compound & space group & experiment & method & r²SCAN bandgap including SOC [eV] \\
\hline
AlAgCs$_2$As$_2$ & Ibam, No. 72 & - & r²SCAN + spin-orbit coupling & 1.21 \\
CuGaBrCl3 & P1 & - & r²SCAN + spin-orbit coupling & 2.29 \\
Ba$_4$Ge$_2$Te$_5$Se$_3$ & P1, No. 1 & - & r²SCAN + spin-orbit coupling & 0.93 \\
Li2AgCuS2 & Ibam & - & r²SCAN + spin-orbit coupling & 2.13 \\
BaCa$_2$MgSi$_2$O$_8$ & P$\bar{3}$, No. 147 & - & r²SCAN + spin-orbit coupling & 6.01 \\
RbGeCl$_3$ & P2$_1$/m, No. 11 & optical gap = 3.9 eV (powder, UV-visible absorption edge) & r²SCAN + spin-orbit coupling & 4.02 \\
RbNa3S2 & C2/m & - & r²SCAN + spin-orbit coupling & 2.44 \\
C$_{15}$H$_{14}$F$_2$N$_2$O & P2$_1$2$_1$2, No. 18 & - & r²SCAN + spin-orbit coupling & 3.83 \\
RbZnInBr$_4$ & P2$_1$/m, No. 11 & - & r²SCAN + spin-orbit coupling & 3.49 \\
CsBiHgTe$_3$ & Cmcm, No. 63 & - & r²SCAN + spin-orbit coupling & 0.25 \\
Cs$_2$LiCl$_3$ & Cmcm, No. 63 & - & r²SCAN + spin-orbit coupling & 5.96 \\
CH$_6$ClNO & Pbcm, No. 57 & - & r²SCAN + spin-orbit coupling & 6.04 \\
Ca$_2$(Se$_2$O$_5$)(SeO$_3$) & P$\bar{1}$, No. 2 & - & r²SCAN + spin-orbit coupling & 3.94 \\
AgTeO$_3$ & P2$_1$/m, No. 11 & - & r²SCAN + spin-orbit coupling & 1.70 \\
CdInPSe & R3m, No. 160 & - & r²SCAN + spin-orbit coupling & 0.93 \\
zircon-type TaBO$_4$ & - & - & r²SCAN + spin-orbit coupling & 4.04 \\
CsH$_2$ & C2/m, No. 12 & - & r²SCAN + spin-orbit coupling & 2.90 \\
C$_{12}$H$_{11}$CdCl$_2$N$_5$O$_3$ & P$\bar{1}$, No. 2 & - & r²SCAN + spin-orbit coupling & 2.44 \\
LiLa$_2$CuO$_2$S$_2$ & P$\bar{4}$m2, No. 115 & - & r²SCAN + spin-orbit coupling & 2.41 \\
Li$_2$B$_2$Se$_5$ & C2/c, No. 15 & - & r²SCAN + spin-orbit coupling & 1.93 \\
K$_3$SbS$_3$ & P2$_1$3, No. 198 & - & r²SCAN + spin-orbit coupling & 3.01 \\
CsK$_2$IrH$_6$ & Fm$\bar{3}$m, No. 225 & - & r²SCAN + spin-orbit coupling & 3.55 \\
Cs$_2$Li$_2$B$_2$P$_4$O$_{15}$ & P$\bar{1}$, No. 2 & - & r²SCAN + spin-orbit coupling & 6.26 \\
Cs$_3$Rb$_2$AuBi$_2$ & R$\bar{3}$m, No. 166 & - & r²SCAN + spin-orbit coupling & 0.64 \\
K$_2$BaMo$_2$O$_8$ & R$\bar{3}$m, No. 166 & - & r²SCAN + spin-orbit coupling & 4.89 \\
C$_{12}$H$_{10}$Cl$_3$P & C2/c, No. 15 & - & r²SCAN + spin-orbit coupling & 3.79 \\
RbHC$_4$O$_4$Cl$_6$ & C2/c, No. 15 & - & r²SCAN + spin-orbit coupling & 4.66 \\
BaMgZnO$_3$ & Cmcm, No. 63 & - & r²SCAN + spin-orbit coupling & 2.97 \\
half-Heusler LiCdSb & - & - & r²SCAN + spin-orbit coupling & 0.63 \\
C11H12ClNO4S & P-1 & - & r²SCAN + spin-orbit coupling & 2.99 \\
YSb$_3$O$_9$ & P2$_1$/m, No. 11 & - & r²SCAN + spin-orbit coupling & 2.34 \\
La$_2$SnO$_5$ & Pnma, No. 62 & - & r²SCAN + spin-orbit coupling & 3.48 \\